Simulation summary

hexagonal diamond Si [P63/mmc], +2.4% uniaxial strain along [0001], other dimensions held by GW (G0W0 from LDA) (remark: doubtful: the step to a band edge, which was taken from another method's bands, may not hold here) → calculated band gap 1.11 eV [observed: unstrained Si (4-layer polytype, P63/mmc): band gap 1.2 eV (optical transmission)]
Zn2CdS3 [P3m1], -3% uniaxial strain along [11-20] by HSE06@PBE → calculated band gap 2.26 eV
ordered Hf0.5Zr0.5SnSe4, atomically thin sheet, +3% biaxial strain in its plane by LDA → calculated band gap 0.00 eV
Zn2MgO3 [Imm2], +3% biaxial strain in the (001) plane by HSE06@PBE → calculated band gap 3.06 eV [observed: Zn2MgO3 (alloy, P63mc): band gap 3.99 eV (film, optical transmission)]
Cs2ClBr [P4mm], -1.5% biaxial strain in the (001) plane, other dimensions held by PBE → calculated band gap 4.49 eV
AgNaCl2 [P3m1] by PBEsol0 → calculated band gap 4.22 eV
ZrSnSr2O6 [P4/mmm] by PBE → calculated band gap 2.52 eV
InLuO3 [P6_3/mmc] by HSE03 → calculated band gap 3.07 eV
Ti2Cr2C3Si [P3m1] by LDA → calculated band gap 0.00 eV
ordered Ge0.8125Si0.1875 [Cm], -1.5% uniaxial strain along [010] by GLLB-SC → calculated band gap 0.31 eV
PbGe2SiO8 [Pmmm], on the lattice of SnGe2SiO8 by HSE06 → calculated band gap 2.29 eV
SiSe2 [Ibam] by PBE+D3(BJ) → calculated band gap 1.45 eV [observed: SiSe2 (phase not stated): band gap 2.4 eV]
NbH [I4/mmm], -0.75% biaxial strain in the (001) plane by rSCAN → calculated band gap 0.00 eV
FeB-type TiSi [Pnma], -1% uniaxial strain along [100] by LDA → calculated band gap 0.00 eV [observed: unstrained TiSi (Pnma): band gap 0 eV (metallic, no gap)]
Mo2S3Se [P3m1], +1.5% uniaxial strain along [1-100] by LDA → calculated band gap 0.60 eV [observed: Mo2S3Se (alloy, P63/mmc): optical gap 1.79 eV (1 layer, photoluminescence)]
ReTiNb2 [P2/m] by r2SCAN+D3(BJ) → calculated band gap 0.00 eV
2H-GaP, +5.4% shear strain between [0001] and [11-20] by r2SCAN → calculated band gap 1.53 eV [observed: GaP (P63mc): band gap 2.19 eV (nanostructure, film, 10 K, photoluminescence excitation)]
HgCd2S3 [P3m1], +1% biaxial strain in the (0001) plane by PBEsol0 → calculated band gap 1.85 eV
GaBaBO3H2 [P6_3/m] by PBEsol → calculated band gap 3.42 eV
Pb2HfSnO6 [P4/mmm], at 5 GPa by HSE06 → calculated band gap 3.63 eV
BaCaTi2O6 [Fm-3m] by PBE0 → calculated band gap 3.99 eV
SnCs4S4 [P-43m], +1.5% uniaxial strain along [110], other dimensions held by HSE06@PBE → calculated band gap 3.16 eV
KBe2BO3F2 [R32], +1.6% uniaxial strain along [11-20] by HSE06@PBE → calculated band gap 8.02 eV [observed: unstrained KBe2BO3F2 (R32): optical gap 8.45 eV (UV absorption edge)]
K2NiF4-type SnSr2O4 [I4/mmm] by PBEsol → calculated band gap 2.80 eV [observed: SnSr2O4 (Cmce): optical gap 4.6 eV (roughly, at an unstated temperature, by optical absorption)]